Calculated properties

With DFT-PBEsol, we obtain for wurtzite GaSb (P63mc) (+1% biaxial strain in the (0001) plane) (remark: without LO-TO splitting) a top zone-centre optical mode of 215 cm^-1. As measured, unstrained GaSb (zinc blende, F-43m) has a highest zone-centre phonon of 225.6 cm⁻¹ (Raman scattering).
Calculations on F3Ga2In2P3 (R3, No. 146) with PET-MAD-S 1.6 (machine-learned potential) (remark: without LO-TO splitting) yield a top zone-centre optical mode of 419 cm^-1.
Calculations on Te2Zr (P-3m1, No. 164) (P = 6 GPa) with PBE+D3(BJ) (remark: without LO-TO splitting) yield a top zone-centre optical mode of 252 cm^-1.
With PET-OMAD-S (machine-learned potential), we obtain for Ca6PSbCl6 (P4/mmm) (on the lattice of Ca6PAsCl6) (remark: without LO-TO splitting) a top zone-centre optical mode of 335 cm^-1.
With PET-OMat-S (machine-learned potential), we obtain for Cd2Pb3S3Se2 (R3m, No. 160) (remark: without LO-TO splitting) a top zone-centre optical mode of 225 cm^-1.
Calculations on YAl2N3 (P3m1) with DFT-r2SCAN (remark: without LO-TO splitting) yield a top zone-centre optical mode of 795 cm^-1.
With DFT-PBE, we obtain for O3Ti2 (R-3m, No. 166) (P = 3 GPa) (remark: without LO-TO splitting) a top zone-centre optical mode of 884 cm^-1. Measurements on O3Ti2 (R-3c) at ambient pressure find a highest zone-centre phonon of 567 cm⁻¹ (298 K, Eg mode, Raman).
Calculations on ClSbSr2 (P4/mmm, No. 123) with DFT-PBEsol (remark: without LO-TO splitting) yield a top zone-centre optical mode of 249 cm^-1.
With PBEsol+D3, we obtain for orthorhombic SiSe2 (Ibam) (-1.5% biaxial strain in the (001) plane) (remark: doubtful: it relaxed to a cell whose proportions differ from the given one's by over 8%; without LO-TO splitting) a top zone-centre optical mode of 505 cm^-1. In experiments on unstrained SiSe2 (bulk chain structure of edge-sharing tetrahedra, Ibam), the highest zone-centre phonon is 515 cm⁻¹ (Raman).
With PET-OMat-S (machine-learned potential), we obtain for CZr (P6_3mc, No. 186) (remark: without LO-TO splitting) a top zone-centre optical mode of 541 cm^-1.
With Stillinger-Weber (force field), we obtain for zinc-blende ZnS (F-43m) (remark: without LO-TO splitting) a top zone-centre optical mode of 473 cm^-1. Experiment gives it a highest zone-centre phonon of 276.9 cm⁻¹ (inelastic neutron scattering at room temperature).
With rigid-ion Morse (force field), we obtain for TiSiO4 (P321) (remark: without LO-TO splitting) a top zone-centre optical mode of 1065 cm^-1.
With CHGNet 0.3.0 (machine-learned potential), we obtain for CuNaSe (P4/nmm, No. 129) (uniaxial strain ∥ [110]: -1%) (remark: without LO-TO splitting) a top zone-centre optical mode of 143 cm^-1.
Calculations on BrClK2 (R-3m, No. 166) (-3% biaxial strain parallel to (0001)) with MACE-MPA-0+D3(BJ) (machine-learned potential) (remark: without LO-TO splitting) yield a top zone-centre optical mode of 159 cm^-1.
With DFT-PBEsol, we obtain for Co2Cu (P-3m1, No. 164) (remark: without LO-TO splitting) a top zone-centre optical mode of 299 cm^-1.
Calculations on Sb2Te3 (R-3m, No. 166) (P = 1 GPa) with PET-MAD-S 1.6+D3(BJ) (machine-learned potential) (remark: without LO-TO splitting) yield a top zone-centre optical mode of 182 cm^-1. Measurements on Sb2Te3 (rhombohedral, R-3m) at ambient pressure find a highest zone-centre phonon of 165 cm⁻¹ (Raman spectroscopy).
Calculations on C6HfSi3V2 (P31m, No. 157) with MACE-MPA-0 (machine-learned potential) (remark: without LO-TO splitting) yield a top zone-centre optical mode of 663 cm^-1.
Calculations on AlAs3InSc (Imm2, No. 44) with PET-OMAD-S (machine-learned potential) (remark: without LO-TO splitting) yield a top zone-centre optical mode of 342 cm^-1.
With DFT-PBE, we obtain for Zr2TiSiO8 (Cmm2) (remark: without LO-TO splitting) a top zone-centre optical mode of 789 cm^-1.
With DFT-PBEsol, we obtain for MoO6W (P4cc, No. 103) (-1% biaxial strain parallel to (100)) (remark: without LO-TO splitting) a top zone-centre optical mode of 1040 cm^-1.
Calculations on Al3As3InSb (Cm, No. 8) with MACE-MPA-0 (machine-learned potential) (remark: without LO-TO splitting) yield a top zone-centre optical mode of 327 cm^-1.
Calculations on As7Ga8P (P3m1, No. 156) with DFT-r2SCAN (remark: without LO-TO splitting) yield a top zone-centre optical mode of 367 cm^-1.
With SevenNet-0 (machine-learned potential), we obtain for Hg2S7SeZn6 (P3m1, No. 156) (remark: without LO-TO splitting) a top zone-centre optical mode of 302 cm^-1.
Calculations on GaSbSe2Te (R3m, No. 160) with PBE+D3(BJ) (remark: without LO-TO splitting) yield a top zone-centre optical mode of 205 cm^-1.